First-principles data

Cs2AgCl(001) surface in Cmcm, t_film = 14.6 Å | HSE06 | ionization potential: 1.8 eV
Li2UBr6(010) surface in C2/m, t_film = 11.7 Å | PBEsol (remark: doubtful: the run may have ended in a false, metastable or unconverged electronic or spin state) | ionization potential: 4.9 eV
InSb3Se4Te2, sheet | HSE06 (remark: doubtful) | ionization potential: 5.9 eV
MoTe2 (molybdenum ditelluride) in P-6m2, two-dimensional crystal, number of layers: 2 | HISS | ionization potential: 5.2 eV [experimental value: MoTe2 (P63/mmc): ionisation energy = 4.9 eV ((0001) face, photoemission)]
In2GaP2As(010) surface in Cm, t_film = 8.2 Å | HSE06 | ionization potential: 5.5 eV
BaSbAsO6(11-20) surface in P312, t_film = 5.1 Å | r2SCAN | ionization potential: 7.4 eV
BaCaCdAs2 in Cmc21, (100) surface, 6.6 Å film | PBEsol | ionization potential: 3.8 eV
YCuS2(11-20) surface in P3m1, t_film = 7.7 Å | HSE06 | ionization potential: 5.3 eV
HgZnTe2(110) surface in I-42d, t_film = 11.1 Å | HSE06 | ionization potential: 5.5 eV
ZnV2O6 in Amm2, (110) surface, 5.6 Å film | PBEsol+U | ionization potential: 7.4 eV
Sc2S3 in R-3c, (10-10) surface, 3.7 Å film | HISS | ionization potential: 7.4 eV
GaF3 (gallium fluoride) in R-3c, (10-10) slab, t_film = 5.8 Å | r2SCAN | ionization potential: 10.3 eV
PbHg4Se5 in Imm2, (100) surface, 8.8 Å film | r2SCAN | ionization potential: 5.4 eV
In3Ga2As4Sb(010) surface in Cm, t_film = 6.4 Å | HSE06 | ionization potential: 5.3 eV
Hf3TiS5Se3, neutral point defect V_Se (site 1 of 3) in a sheet, simulation box of 36 atoms | HSE06 (remark: doubtful) | ionization potential: 5.7 eV
Rb2NbO3F, slab model of the (100) surface, thickness of about 10 Å, with substitution of the outermost Rb by Na | r2SCAN | ionization potential: 4.9 eV
SrTiO3 (strontium titanate) in P21/m, (010) slab, t_film = 7.7 Å | SCAN | ionization potential: 5.5 eV [experimental value: SrTiO3 (cubic perovskite, Pm-3m): ionisation energy = 7.5 eV ((001) face, photoelectron spectroscopy)]
Cd5ZnTe6(10-10) surface in P31m, t_film = 6.8 Å | HSE06 | ionization potential: 5.9 eV
Bi3Sb3S4Te5 in P1, two-dimensional crystal, 1 layer thick | r2SCAN+D3(BJ) (remark: doubtful) | ionization potential: 5.3 eV
PtSiS, slab model of the (100) surface, thickness of about 9 Å, with substitution of the outermost S by O | HSE06 | ionization potential: 5.6 eV
PbSbO2I, slab model of the (110) surface, thickness t ≈ 11 Å (ordered-cell indices) | r2SCAN | ionization potential: 6.1 eV
MgCdTe2(110) surface in Pmc21, t_film = 4.0 Å | r2SCAN | ionization potential: 5.8 eV
BaThSb2(11-20) surface in R-3m, t_film = 9.2 Å | HISS | ionization potential: 4.0 eV
SiGe2N4 in P21/m, (010) surface, 6.0 Å film | HSE06@PBE | ionization potential: 7.0 eV
YAgSe2(10-10) surface in P-3m1, t_film = 13.9 Å | r2SCAN | ionization potential: 5.4 eV
K2PtH4(100) surface in P42/mnm, t_film = 11.1 Å | PBEsol | ionization potential: 4.9 eV
Cu2CdSiS4(100) surface in I-42m, t_film = 10.8 Å | PBEsol | ionization potential: 5.9 eV
GeSi2(001) surface in Pmna, 5.5 Å layer with hydrogen surface passivation | N12 | ionization potential: 4.9 eV
Cs2Te3(100) surface in Immm, t_film = 4.4 Å | LAK | ionization potential: 3.6 eV
Mg4MnSTe4(100) surface in I-4, t_film = 9.8 Å | HSE06 | ionization potential: 5.7 eV
Sr2Sb2Te(101) surface in I4/mmm, t_film = 16.6 Å | r2SCAN | ionization potential: 2.6 eV
Cu2SnBr6, neutral point defect Sn_Cu in a sheet, simulation box of 36 atoms | HSE06 | ionization potential: 5.4 eV